DFT results

With DFT-HSE06, we obtain for YCuTe2 (P2/m) a computed band gap of 0.7 eV. When YCuTe2 (low-temperature trigonal, P-3m1) is measured, the band gap is 0.6 eV (ceramic). With r2SCAN+U+rVV10, we obtain for Co₅Te₄O₁₁Cl₄ (P1̄) (remark: the magnetic order is undecided) a magnetic moment of 0.1 μB/atom. With DFT-r2SCAN, we obtain for W2Mo3 (I4/mmm) a mass density of 13.83 g/cm^3, a formation energy with respect to competing phases of 4 meV atom⁻¹, a cohesive energy (E_coh) of 6.57 eV/atom and a DOS at EF of 0.50 per eV per atom. With DFT-r2SCAN, we obtain for MgV₄Ru₅ (P4/mmm) a modulus of rigidity (G) of 106 GPa and a Young modulus of 273 GPa. With DFT-r2SCAN, we obtain for Nb₁₅PbB₁₆ (Cmm2) a modulus of rigidity (G) of 176 GPa and a Young modulus of 428 GPa. With DFT-r2SCAN, we obtain for RbZr₄S₈ (R3̄m) a formation energy of -1.8 eV/atom. With a learned potential, on slabs that it relaxed and DFT didn't, we obtain for Gd₆WO₁₂ (R3̄) a Wulff-averaged surface energy from slabs optimized by a machine learning interatomic potential without DFT relaxation of 1.07 J/m2, a Wulff area fraction of the main facet family from slabs relaxed with a machine-learning potential but not with DFT of 64 %, an equilibrium morphology flatness from MLFF-optimised slabs without DFT re-optimisation of 1.11, a Wulff shape elongation (MLIP-relaxed slabs, no DFT relaxation) of 1 and an ECS sphericity from MLFF-relaxed slabs without DFT relaxation of 0.862. Calculations on the (041) surface of Fe2Co5Ge (Pbam) with DFT-r2SCAN yield a surface energy of 2.0 J/m2. With r2SCAN+rVV10, we obtain for Hg7Cd8OsTe8Se8 (P1) a computed band gap of 0.0 eV. Calculations on the Cd₃BeSe₄(110) surface (I4̄2m) with HSE06, as a correction to r2SCAN+rVV10 yield an IP_HSE06 of 6.28 eV and an EA (HSE06, most stable surface) of 4.12 eV. With r2SCAN+rVV10, we obtain for weberite-type La₃TaO₇ a bulk modulus B of 133 GPa. Calculations on AgCoPO₄ (P1̄) with r2SCAN+U yield a magnetic moment of 0.0 μB/atom.